With DFT-PBEsol, we obtain for WAlN2 (space group P3m1) (remark: doubtful: it includes the strain energy of another functional's geometry) an energy of formation of -0.71 eV/atom. Calculations on monoclinic Ti3TaSi3Ge (space group Pm) with DFT (LDA) yield a density of states within about 0.2 eV of the Fermi level of 0.473 states/eV per atom. Calculations on rhombohedral Ga2In5P4As3 (space group R3m) (+1% isotropic strain within the (11-20) plane) with DFT-PBE yield an energy relative to the unstrained cell of 1.742 meV/atom and a mean in-plane stress, positive in tension of 1.106 GPa. Calculations on monoclinic Pt3TiSe8 (space group C2/m) ((100) biaxial strain, ε∥ = +2.4%, ε⊥ = 0) with rev-vdW-DF2 yield a calculated band gap of 0.00 eV. Calculations on zinc-blende ZnS (space group F-43m) with DFT-PBE yield a static permittivity of 9.4. In the lab, it shows a static permittivity of 8.9 (300 K, oscillator fit to infrared reflectivity). Calculations on rhombohedral BAlPBi (space group R3m) (under an applied pressure of 4 GPa) with RPBE+SOC yield a density of states within about 0.2 eV of the Fermi level of 0.309 states/eV per atom and a mean Fermi velocity of 8.914 10⁵ m/s. With MACE-MPA-0+D3(BJ) (machine-learned potential), we obtain for ZnSe (space group P63mc) (on the lattice of ZnS) a shear modulus (Hill average) of 14.01 GPa, a Young's modulus (Hill average) of 40.48 GPa, an elastic constant C11 of 138.5 GPa, an elastic constant C12 of 122.2 GPa, an elastic constant C13 of 95.94 GPa and an elastic constant C33 of 188.8 GPa. In the lab, unstrained ZnSe (F-43m) shows a shear modulus of 29.1 GPa and a Young's modulus of 70.3 GPa. With DFT-HSE06, we obtain for trigonal mercury telluride (HgTe) (space group P3221) ((0001) biaxial strain, ε∥ = +2.25%, ε⊥ = 0) a calculated band gap of 0.73 eV. Experiment gives unstrained HgTe (F-43m) a band gap of 0 eV (a semimetal, at an unstated temperature). Calculations on tetragonal TaZrF6 (space group I4/mmm) with DFT-PBE yield an energy of formation of -3.03 eV/atom. With optB88-vdW, we obtain for trigonal SnHfS4 (space group P-3m1) (+1.6% [11-20] uniaxial strain, lateral dimensions fixed) (remark: doubtful) a hole mass (harmonic mean over directions) of 0.914 m_e. With DFT (LDA), we obtain for tetragonal GeSn5N8 (space group I-4) (remark: doubtful) a hole mass (harmonic mean over directions) of 0.665 m_e. Calculations on orthorhombic In4TeSeS2 (space group Fmm2) with DFT-r2SCAN yield a lattice constant a of 6.830 Å, a lattice constant b of 11.57 Å, a lattice constant c of 11.65 Å, a density of 5.265 g/cm³ and a mean distance to the nearest neighbour of 2.767 Å. With r2SCAN+D3(BJ)-ATM, we obtain for 2H-WSe2 (space group P63/mmc) (-3.6% biaxial strain in the (0001) plane) an energy relative to the unstrained cell of 43.24 meV/atom and a mean in-plane stress, positive in tension of -9.813 GPa. With rVV10, we obtain for monoclinic Mo4SeTe7 (space group Pm) a calculated smallest direct gap of 0.781 eV. Calculations on trigonal Al2GaBr9 (space group P-3m1) with DFT-PBE yield a density of 3.463 g/cm³, a mean distance to the nearest neighbour of 2.540 Å, a lattice constant a of 7.249 Å, a lattice constant c of 8.879 Å and a mean distance from the Br site to its 2 nearest neighbours of 2.563 Å. Calculations on hexagonal Al3WN4 (space group P-6m2) with DFT-PBE yield a density of 7.277 g/cm³, a mean distance to the nearest neighbour of 2.064 Å, a lattice constant a of 2.847 Å, a lattice constant c of 10.43 Å and a mean distance from the Al site to its 6 nearest neighbours of 2.052 Å. Calculations on 3C-SiC (space group F-43m) (-2% biaxial strain in the (001) plane) with PBE0@PBE yield a calculated band gap of 2.69 eV. In experiments on unstrained SiC (3C, F-43m), the band gap is 2.2 eV (bulk). Calculations on orthorhombic Al2KRbCl8 (space group Cmmm) with DFT (LDA) yield a volume of 24.7 Å³/atom. Calculations on monoclinic Zr3Hf3N4 (space group Cm) with PET-OMat-S (machine-learned potential) yield a bulk modulus of 186 GPa. Calculations on TiNiGe2Si2 (space group F222) with DFT-PBEsol yield a volume of 14.0 Å³/atom. With PET-OMat-S (machine-learned potential), we obtain for trigonal Ni2Pd (space group P-3m1) (-1% axial strain in the [0001] direction) an energy relative to the unstrained cell of 1.087 meV/atom and a uniaxial stress, positive in tension of -2.793 GPa. With DFT-r2SCAN, we obtain for orthorhombic zirconium titanate (ZrTiO4) (space group Cmmm) (+0.8% isotropic strain within the (100) plane) a calculated smallest direct gap of 2.505 eV. Measurements on unstrained ZrTiO4 (alloy, Pbcn) find a band gap of 3.65 eV (diffuse reflectance at room temperature). Calculations on orthorhombic NiLa2O4 (space group Fmmm) ((110) biaxial strain, ε∥ = +2.4%, ε⊥ = 0) with DFT-PBEsol (remark: doubtful: the gap is so narrow that the bands may be inverted) yield a mean electron mass of 0.56 m_e. With DFT-PBE, we obtain for rhombohedral ZrFeO3 (space group R3c) a largest spin moment on one atom of 3.365 μB. With DFT-PBEsol, we obtain for cubic SnInLi2 (space group Fm-3m) (under an applied pressure of 8 GPa) a lattice constant a of 6.408 Å, a density of 6.245 g/cm³, a mean distance to the nearest neighbour of 2.775 Å, a shortest distance from Li to its first shell of neighbours of 2.775 Å, a longest distance from Li to its first shell of neighbours of 2.775 Å and a change in volume of -13.62 %. With GW (G0W0@PBEsol), we obtain for monoclinic Ge2STe (space group Cm) a calculated band gap of 0.56 eV. Calculations on In5N2P3 (space group Cm) with DFT-r2SCAN yield a shortest distance from P to its first shell of neighbours of 2.479 Å and a longest distance from P to its first shell of neighbours of 2.554 Å. With DFT (LDA), we obtain for rhombohedral AlGa2In2N5 (space group R3m) a mean electron mass of 0.26 m_e. Calculations on 1T-tantalum diselenide (-1% isotropic strain within the (0001) plane) with r2SCAN+rVV10 yield a volume of 21.9 Å³/atom. Experiment gives unstrained TaSe2 (P63/mmc) a volume of 21.67 Å³/atom (diffraction). With DFT-PBEsol, we obtain for Pd2GeSi (space group Pmn21) a volume of 15.2 Å³/atom. Calculations on monoclinic TaTiNb2O8 (space group Cm) with DFT-PBEsol yield a density of 5.825 g/cm³, a mean distance to the nearest neighbour of 1.912 Å, a lattice constant a of 12.63 Å, a lattice constant b of 3.885 Å, a lattice constant c of 6.721 Å and a β of the conventional cell of 110.3 °. With rev-vdW-DF2, we obtain for rhombohedral BiSbS3 (space group R3m) a lowest optical phonon at the zone centre (negative if imaginary) of 47.49 cm⁻¹.